crystal  space group  system  method  remark  result  experimental value
La2MoO6  P21/c  neutral La interstitial, 36-atom cell  HSE06 hybrid DFT  -  maximum host-atom displacement 0.603 Å  -
(100)-oriented Mg2SnSiP4 surface  I-4  film 14.5 angstroms in thickness  DFT (PBEsol)  -  calculated lowest direct band-gap energy E_dir 1.198 eV  -
BaO3  Aea2  -  DFT (PBEsol)  -  relative permittivity ε_r (electronic contribution, averaged over directions) 3.264; long-wavelength refractive index n_∞ averaged over polarisation directions 1.806  -
Ca3Pt8In  R3m  Sn substituting for In, 1 in 4  r2SCAN meta-GGA  -  substitution energy E_sub 0.59 eV  -
BaN3Cl  P21/m  neutral N vacancy (2-fold site), 30-atom cell, from the pure elements  r2SCAN+rVV10  -  energy of formation 0.82 eV  -
Pt3Ni2Au  P4/mmm  -  EAM (force field)  -  mean atomic volume 13.8 Å³/atom  -
MgPbS2  C2/m  -  DFT (PBEsol)  -  mean atomic volume 21.6 Å³/atom  -
CdSe  R3m  neutral Cd vacancy (site 3 of 3), 24-atom simulation cell, Se-rich chemical potentials  MACE-MPA-0+D3(BJ) (machine-learned potential)  -  energy of formation 1.15 eV  -
(0001)-oriented SnBr2 surface  P63/m  film 8.8 angstroms in thickness  DFT (PBEsol)  -  E_vac − E_CBM 3.58 eV  -
PtPdSi  Pm  Ge incorporated on the Si sublattice (site 3 of 3), 1 in every 12 substituted  DFT (PBEsol)  -  substitution energy E_sub 0.89 eV  -
(101)-oriented Ag7Cu3 surface  P4/mmm  film 8.5 angstroms in thickness  r2SCAN meta-GGA  -  DOS within ~0.2 eV of E_F 0.302 states/eV per atom  -
TaSn2S4Se2  -  Te incorporated on the S sublattice (next to 3 Sn) in a sheet, 1 in every 12 substituted  r2SCAN meta-GGA  -  DOS within ~0.4 eV of E_F 0.243 states/eV per atom  -
TiCoNiZn  I-4m2  -  PET-OMat-S (machine-learned potential)  -  K_0 167 GPa  -
TiIr3O8  R-3  F incorporated on the O sublattice (next to 3 Ir), 1 in every 16 substituted  SevenNet-l3i5 (machine-learned potential)  -  substitution energy E_sub -0.25 eV  -
ZrTiN2  P4mm  Sn incorporated on the Ti sublattice (site 2 of 4), 12.5% Sn doping  DFT (PBEsol)  -  DOS within ~0.4 eV of E_F 0.415 states/eV per atom  -
UPdIn  P-62m  -  r2SCAN+SOC  -  DOS within ~0.4 eV of E_F 1.177 states/eV per atom; largest local magnetic moment (spin contribution) 2.362 Bohr magnetons; largest magnitude of the atomic orbital moment μ_L 1.290 Bohr magnetons  ordered moment = 1.5 μB (for U)
RuCo2Ni2Si10  I4/mmm  -  MACE-MPA-0 (machine-learned potential)  -  K_0 182 GPa  -
(100)-oriented LaAu2GaSn surface  P4/nmm  film 4.5 angstroms in thickness  HISS+SOC  -  electron work function 3.73 eV  -
Ir5Rh4  Immm  -  DFT (PBEsol)  -  K_0 347 GPa  -
Li2SrAsH  Cmcm  neutral H vacancy, 40-atom simulation cell  r2SCAN meta-GGA  -  calculated largest spacing between adjacent energy levels near the Fermi level 0.970 eV; calculated energy gap between occupied and unoccupied states 0.970 eV  -
PdTeI  P42/mmc  (001) surface, 11.2 Å film  r2SCAN+SOC  doubtful: it includes the strain energy of another functional's geometry  specific surface energy 0.14 J/m²  -
YTaCo4B4  P4/mmm  neutral Y-on-Co antisite, 40-atom cell  DFT (PBEsol)  -  DOS within ~0.4 eV of E_F 0.595 states/eV per atom  -
Ta5Nb2Ni6  -  (10-11)-cut slab, ≈8-Å-thick layer with the outermost Nb substituted by V, indices in the ordered crystal's lattice basis  DFT (PBEsol)  -  ⟨d_NN⟩ 2.480 Å; height difference Δz between the highest and lowest atoms 7.521 Å; distance from a substituted site to the nearest host atom in the film 2.599 Å  -
(110)-oriented TiPtCuAl surface  F-43m  film 4.3 angstroms in thickness  r2SCAN+SOC  -  DOS within ~0.2 eV of E_F 0.719 states/eV per atom  -
(10-11)-oriented Ti2Cr2C3 surface  R-3m  film 5.1 angstroms in thickness  MACE-MPA-0 (machine-learned potential)  -  specific surface energy 3.05 J/m²  -
Mg3Pt4Zn  C2/m  Hg incorporated on the Zn sublattice, 1 in every 4 substituted  PET-OMat-S (machine-learned potential)  -  substitution energy E_sub 1.27 eV  -
ScPtGa  Pnma  -  r2SCAN+SOC  doubtful: it includes the strain energy of another functional's geometry  enthalpy of formation -1.16 eV atom⁻¹  -
FrK2AgAu2Bi2  C2/m  -  HSE06 hybrid DFT  -  K_0 17 GPa  -
Ga5P2As2Sb  C2  Ge substituting for As, 1 in 6  HSE06 hybrid DFT  -  calculated largest spacing between adjacent energy levels near the Fermi level 1.466 eV; calculated energy gap between occupied and unoccupied states 0.000 eV  -
Cu5As2O10  P-1  neutral Cu antisite on the As site, 34-atom simulation cell  r2SCAN+rVV10  -  total magnetization of the cell 10 Bohr magnetons; largest local magnetic moment (spin contribution) 0.707 Bohr magnetons  -
Mn3Fe2Si3  P63/mcm  Ni incorporated on the Mn sublattice, 1 in every 12 substituted  PBEsol+DMFT  -  largest persistent d-electron local moment in the paramagnet 1.447 Bohr magnetons; instantaneous d-shell moment (maximum over sites) 2.383 Bohr magnetons  -
SrCuSn2  -  (001)-cut slab, about 9 Å thick, with lead in place of the outermost tin  optPBE-vdW  -  DOS within ~0.2 eV of E_F 0.484 states/eV per atom  -